Computed values

Formula	Space group	Case	measured	Theory	Remark	Largest spin moment on one atom [μB]
tetragonal CdMnTe2	I-42d	-	-	PBE+SOC	not the ground state	4.314
Fe2CoNi2	I4mm	-	-	DFT (PBEsol)	-	2.372
B2 HfCo	-	-	-	DFT (PBE)	not the ground state; doubtful	0.694
NaCo3C	Amm2	-	-	DFT (PBE)	-	0.710
rhombohedral CrAlCl6	R3	-	-	rev-vdW-DF2	-	2.819
rutile MoO2	P42/mnm	started as rutile	-	hybrid DFT (HSE06)	-	1.963
VTaO4	I41md	-	-	revTPSS	-	1.751
Co3Al2VO8	R-3m	-	-	DFT (r2SCAN)	-	1.350
rhombohedral MnS	R-3m	-	MnS (α, Fm-3m): ordered moment 5 μB (for Mn, low temperature, neutron diffraction)	PBE+U	-	4.411
orthorhombic Na3Li2NiO4	Pmn21	-	-	PBE+U	-	2.020
rhombohedral CsK2Ni3F9	R-3m	-	-	DFT (r2SCAN)	-	1.740
hexagonal Li3CoAl9Si5	P-62m	-	-	DFT (PBE)	-	0.000
tetragonal MgMn2O4	I41/a	-	-	r²SCAN0	not the ground state	3.807
triclinic CrBr2	P-1	-	-	rev-vdW-DF2	-	3.607
cubic Ni20B6Sn3	Fm-3m	[111] axis strained uniaxially by -3%	-	DFT (PBEsol)	-	0.000
tetragonal MnGa2Se4	I-42m	-	MnGa2Se4 (I-4): ordered moment 4.8 μB (for Mn, neutron powder diffraction at 4.2 and 3 K)	DFT (LDA)	-	4.581